Computed values

Crystal  Symmetry  Case  Theory  Remark  Result  expt.
ZnGeSb2  I-42d, tetragonal  in the unit cell of ZnSnSb2  PBE  -  mean distance to the nearest neighbour 2.766 Å; mean distance from the Ge site to its 4 nearest neighbours 2.779 Å  -
cubic perovskite SnTiO3  -  -  r2SCAN0  -  calculated smallest direct gap 3.007 eV  -
TiIr3O8  Cmmm, orthorhombic  uniaxial [001] strain of -1%  SevenNet-0 (machine-learned potential)  -  volume 11.0 Å³ per atom  -
CoAg2Cu  P2/m, monoclinic  biaxially strained by +1.6% in the (010) plane, cell otherwise fixed  MACE-MPA-0 (machine-learned potential)  -  energy relative to the unstrained cell 5.723 meV/atom; mean in-plane stress, positive in tension 3.654 GPa  -
hexagonal close-packed ruthenium  -  -  PET-MAD-S 1.6 (machine-learned potential)  -  shear modulus (Hill average) 153.3 GPa; Young's modulus (Hill average) 385.1 GPa; elastic constant C11 470.8 GPa; elastic constant C12 158.7 GPa; elastic constant C13 137.4 GPa; elastic constant C33 563.0 GPa  shear modulus 172.6 GPa, Young's modulus 432 GPa (hcp), C11 563 GPa (hcp, 300 K), C12 188 GPa (hexagonal, single crystal, 298 K), C13 168 GPa (hcp, 300 K), C33 624.2 GPa (hcp, single crystal, 298 K)
ZrSnSe4  P-4m2  -  PET-MAD-S 1.6 (machine-learned potential)  -  energy of formation -0.74 eV per atom  -
HfZrGe2O8  C222, orthorhombic  -  PBEsol  -  volume 12.6 Å³ per atom  -
6H-silicon carbide  P6_3mc, hexagonal  -  GFN1-xTB (tight binding)  without LO-TO splitting  top optical phonon 773 cm⁻¹  SiC (3C (zinc blende), F-43m): highest zone-centre phonon 797.5 cm⁻¹ (292 K, FTIR reflectance)
K2Na3Br5  I4/mmm  on the lattice of K2Na3Cl5  r²SCAN  without LO-TO splitting  top optical phonon 242 cm⁻¹  -
Ba3SrHf2O8  Amm2, orthorhombic  -  PBE  -  calculated band gap 3.64 eV  -
Mg2Hg3SeTe4  R3m  -  PBE  -  volume 34.6 Å³ per atom  -
Co3Pd  P-6m2  on the lattice of Co3Cu  r²SCAN  -  net moment 1.44 μB per atom  -